1. TcCoGe4 (I4/mcm): r²SCAN ΔHf 0.10 eV per atom
2. Co2FeGa (Fm-3m): r²SCAN ΔHf -0.25 eV per atom; vs observed: formation enthalpy -103.2 kJ/mol (powder, 298 K, high-temperature direct synthesis calorimetry)
3. CuHg2Te3 (Imm2): r2SCAN+rVV10 ΔHf -0.11 eV per atom
4. TaRuSb (F-43m): r²SCAN ΔHf -0.47 eV per atom
5. CaHfBr6 (P-31m): PBE0 ΔHf -1.81 eV per atom
6. ZrSn4O10 (P-1): r²SCAN ΔHf -2.22 eV per atom
7. HfTi4Bi4 (I4/m): r²SCAN ΔHf -0.25 eV per atom
8. ZnAlPS (R3m): r²SCAN ΔHf -0.87 eV per atom